1. Cd$_3$HgSeTe$_3$ (R3m): PBEsol lowest ω$_{opt}$(Γ) (< 0 if imaginary) 20.05 cm^-1
2. zinc nickel vanadium oxide (ZnNi$_5$V$_4$O$_{16}$) (C2/m): r²SCAN average volume per atom 10.6 Å³/atom
3. cesium rubidium potassium arsenide (CsRb$_3$K$_2$As$_2$) (P3m1), +2% strain along [0001], no Poisson relaxation: HSE06 computed band-gap energy 0.49 eV
4. aluminum hafnium niobium oxide (AlHfNbO$_6$) (P$\bar{3}$1c): SevenNet-0 (machine-learned potential) G$_H$ 82.57 GPa, Hill Young's modulus E$_H$ 215.2 GPa, single-crystal elastic constant C11 349.9 GPa, single-crystal elastic constant C12 155.4 GPa, single-crystal elastic constant C13 119.1 GPa, single-crystal elastic constant C33 216.2 GPa
5. VPtGa$_2$ intermetallic (P4/mmm): HSE06 bulk modulus B 180 GPa
6. WCu$_3$Al$_4$ intermetallic (Cmmm): r²SCAN formation energy -0.15 eV/atom
7. Cu3InGa2Te6 (Cm): HSEsol average volume per atom 27.6 Å³/atom
8. A15 Nb$_3$Au, -1.5% (111) biaxial strain: r²SCAN (remark: without LO-TO splitting) maximum zone-center phonon frequency (no LO-TO splitting) 230 cm^-1
9. Zr$_3$W intermetallic (Pm$\bar{3}$n): HSE06 electronic DOS in a window of about ±0.2 eV centered on the Fermi energy 1.305 states/eV per atom
10. MgCd2S3 (P3m1), +2.4% biaxial strain in the (0001) plane: WC harmonic mean of the directional hole effective masses 0.433 m0
11. CdHg$_2$ZnTeS$_3$ (Cm): PBEsol bulk modulus B 56 GPa
12. BaCu$_2$GeS$_4$ (P3$_1$21), -0.8% (0001) biaxial strain: PBEsol average volume per atom 20.7 Å³/atom [experiment: unstrained BaCu2GeS4 (P31): volume 21.65 Å³/atom (diffraction)]